Simulation summary

Crystal; Symmetry; Case; Method; Remark; Result; measured
β-Al₂TiO₅; No. 63; ε = +2% along [001], all other strain components zero; DFT-r2SCAN; -; total (electronic + ionic) dielectric constant 18; -
Sr₂RuBO₆; No. 225; -; SCAN+rVV10; not the ground state; maximum atom-resolved spin moment 1.802 Bohr magnetons; -
scandium molybdenum boride ScMo₂B₄; No. 71; -; DFT-HSE06; -; V/N 10 Å^3/atom; -
silver strontium cadmium chloride Ag₂SrCdCl₆; No. 146; -; SCAN; -; calculated minimum direct band gap 2.683 eV; -
1T-SnS₂; -; ε_biax = -4.5% in the (0001) plane; PET-MAD-S 1.6+D3(BJ) (machine-learned potential); -; V/N 22 Å^3/atom; -
GeC; P-6m2; -3% biaxial strain in the (0001) plane; CHGNet 0.3.0 (machine-learned potential); -; V/N 12 Å^3/atom; -
CaIn₃ intermetallic; No. 221; -; DFT-PBEsol; -; electrical resistivity at 300 K 11 μΩ-cm; -
Sr6SnPbNF; F-43m; -; GW (G0W0@r2SCAN); -; calculated VBM–CBM gap 0.5 eV; -
lanthanum iridium phosphide LaIrP; No. 109; -; DFT-PBEsol; -; density of states N(E) averaged over approximately EF ± 0.2 eV 0.609 states/eV per atom; -
HfMn4Zn; F-43m; -; DFT (LDA); -; density of states N(E) averaged over approximately EF ± 0.4 eV 1.245 states/eV per atom; -
HfSeH2; R-3m; -; SCAN+rVV10; -; E_form -0.8 eV per atom; -
Si₃C; No. 31; (100) biaxial strain, ε∥ = -1.5%, ε⊥ = 0; DFT-PBEsol; doubtful; electrical resistivity at 300 K 95 μΩ-cm; -
LaYGa2; Amm2; -; DFT-PBEsol; -; "ν_VRH 0.281; polycrystalline P-wave velocity 4.057 km/s; speed of sound (shear waves, polycrystal) 2.240 km/s; Debye temperature from elastic wave velocities 253.9 K"; -
Hf₃TeS₂H₃Br₃; No. 8; -; rev-vdW-DF2; -; direction-averaged hole mass mh (harmonic mean) 0.771 m0; -
Nb₃Pd intermetallic; No. 65; -; DFT-PBEsol; -; density of states N(E) averaged over approximately EF ± 0.4 eV 0.873 states/eV per atom; -
TiSHI; No. 160; -; PET-OMat-S+D3(BJ) (machine-learned potential); -; "elastic stiffness constant C44 12.40 GPa; ν_VRH 0.261"; -
lanthanum cadmium copper silicide La₂CdCuSi₂; No. 187; -; DFT-PBEsol; -; E_form -0.5 eV per atom; -
La₃Si₂N₃O₄; No. 119; -; DFT-HSE06; -; average electron effective mass 0.44 m0; -
ZnCo2In; P4/mmm; -; HSEsol; -; "speed of sound (shear waves, polycrystal) 3.180 km/s; Debye temperature from elastic wave velocities 451.5 K"; -
AlPS₃Se; No. 1; ε_biax = +0.8% in the (001) plane; DFT-r2SCAN; without LO-TO splitting; highest-frequency Γ mode without LO–TO splitting 539 1/cm; -
MnPbSeTe; No. 31; -; HSE12s; not the ground state; maximum atom-resolved spin moment 4.625 Bohr magnetons; -
NbAu intermetallic; No. 123; -; DFT-r2SCAN; -; "cell parameter a 2.883 Å; c 4.185 Å; crystal density 13.84 g/cm³; mean NN distance 2.883 Å; mean nearest-neighbour (NN) distance of niobium for a coordination number of 12 2.908 Å"; -
YOF; Pnma; -; B1WC; -; calculated minimum direct band gap 7.125 eV; YOF (R-3m): band gap = 7.2 eV (powder)
ordered Ba₀.₂₅Sr₀.₅Ca₀.₂₅Se₀.₅S₀.₅; No. 10; -; SG4; doubtful: it includes the strain energy of another functional's geometry; E_mix (ref. BaSr₂CaSe₄ and BaSr₂CaS₄, both P2/m) 23.43 meV atom⁻¹; -